First-principles data

Sn$_3$GeSi$_2$N$_8$ (Pm) (biaxial ε$_∥$ = +1.5%, (010) plane) was studied in PET-OMat-S+D3(BJ) (machine-learned potential), where its ΔE vs. the undeformed cell equals 5.835 meV/atom and its average in-plane stress (tensile positive) equals 4.508 GPa.
GaB$_5$N$_4$P$_2$ (Amm2) was studied in PBE+D3(BJ), where its distance from nitrogen to the furthest atom in its first coordination sphere equals 1.591 angstrom.
Within PBE, PdCrO2 (C2/m) is found to have a formation energy from the elements of -1.39 eV/atom.
ZrI$_4$ (C2/c) (biaxial ε$_∥$ = -1.5%, (001) plane) was studied in PBE0@PBE, where its calculated direct band gap equals 3.498 eV.
MnMg$_2$S$_3$ (I$\bar{4}$m2) was studied in PBEsol, where its mass per unit volume equals 2.565 g cm⁻³, its ⟨d$_{NN}$⟩ equals 2.396 angstrom, its a equals 3.934 angstrom, its cell parameter along the c axis equals 16.71 angstrom and its mean distance d$_{avg}$ of the 4 nearest atoms from the Mg site equals 2.440 angstrom.
InAs (P4/mmm) was studied in PBE+D3, where its formation energy from the elements equals 0.10 eV/atom. Measurements on InAs (F-43m) find a formation enthalpy of -59.99 kJ/mol (298 K, tin solution calorimetry).
PbSi$_4$C$_5$ (R3m) (biaxial ε$_∥$ = +1.2%, (0001) plane) was studied in PET-MAD-S 1.6 (machine-learned potential), where its ΔE vs. the undeformed cell equals 4.915 meV/atom and its average in-plane stress (tensile positive) equals 5.321 GPa.
NiAl$_2$ (I4/mmm) was studied in PBEsol (remark: without LO-TO splitting), where its highest-frequency Γ mode without LO–TO splitting equals 454 1/cm.